| Crystal | Space group | System | Functional | Remark | Atomic volume [Å³ per atom] | experiment |
|---|---|---|---|---|---|---|
| Sn2SiSSe5 | P3m1 | - | r2SCAN+rVV10 | - | 24.2 | - |
| monoclinic Cd3Hg2ZnTe6 | Cm | biaxial ε∥ = +3%, (001) plane | Stillinger-Weber (force field) | - | 34.0 | - |
| orthorhombic Ni5Au3 | Cmmm | - | HSE12s | doubtful: the cell isn't fully relaxed | 14.5 | - |
| MgMnRu4Ga2 | Immm | - | PET-OMat-S (machine-learned potential) | - | 14.0 | - |
| L12 PdCu3 | - | +0.75% [110] uniaxial strain | EAM (force field) | - | 12.7 | unstrained PdCu3 (Pm-3m): volume = 12.56 Å³/atom (diffraction) |
| tetragonal TaP | I4_1md | biaxial ε∥ = +1.5%, (100) plane | MACE-MPA-0 (machine-learned potential) | - | 15.8 | - |
| orthorhombic Pt3Ag | Pmm2 | - | HISS | - | 15.6 | Pt3Ag (Pm-3m): volume = 14.83 Å³/atom (diffraction) |
| rhombohedral Ba2LaSbO6 | R-3 | biaxial ε∥ = -1%, (0001) plane | rSCAN | - | 15.9 | - |
| hexagonal ZrTaGaC | P6_3mc | - | PET-OMat-S (machine-learned potential) | - | 15.6 | - |
| Mo3Nb7 | C2/m | - | SevenNet-l3i5 (machine-learned potential) | - | 17.6 | - |
| hexagonal Ni3AuSn2 | P6/mmm | - | DFT-PBEsol | - | 16.4 | - |
| cubic TiCr2 | Fd-3m | at a pressure of 12 GPa | PET-OMAD-S (machine-learned potential) | - | 12.3 | TiCr2 (P63/mmc) at ambient pressure: volume = 14.05 Å³/atom (diffraction) |
| Au2In4Sn | I4mm | -3.6% uniaxial strain along [001] | DFT-PBEsol | - | 22.6 | - |
| trigonal Ni3RhPt2 | P3m1 | - | DFT-HSE06 | - | 13.5 | - |
| rhombohedral Pb7SSe4Te2 | R-3m | +0.8% [11-20] uniaxial strain | PET-OMat-S (machine-learned potential) | - | 31.1 | - |
| tetragonal USbBi | P4/nmm | biaxial ε∥ = +3.6%, (100) plane | DFT-PBEsol | - | 28.1 | - |
| Pd12AuSn3 | P4/mmm | -2% uniaxial strain along [001] | DFT-r2SCAN | - | 15.9 | - |
| Mo3Co3Ag2 | Pmm2 | - | EAM (force field) | - | 15.3 | - |
| trigonal Ru5Ni2Si2Ge2 | P3m1 | - | DFT-PBEsol | - | 13.3 | - |
| monoclinic NbW2S3Te3 | Cm | biaxial ε∥ = +2.4%, (100) plane | rVV10 | - | 24.0 | - |
| orthorhombic SbB2NAs2 | Imm2 | at a pressure of 2 GPa | r2SCAN+D3(BJ) | - | 14.7 | - |
| tetragonal Pd5PbP | P4/mmm | - | MS2 | - | 15.8 | - |
| trigonal Cd2SnSe3 | P-3m1 | - | MACE-MPA-0 (machine-learned potential) | - | 25.0 | - |
| W3GaC2 | P63/mmc | - | DFT-PBEsol | - | 12.2 | - |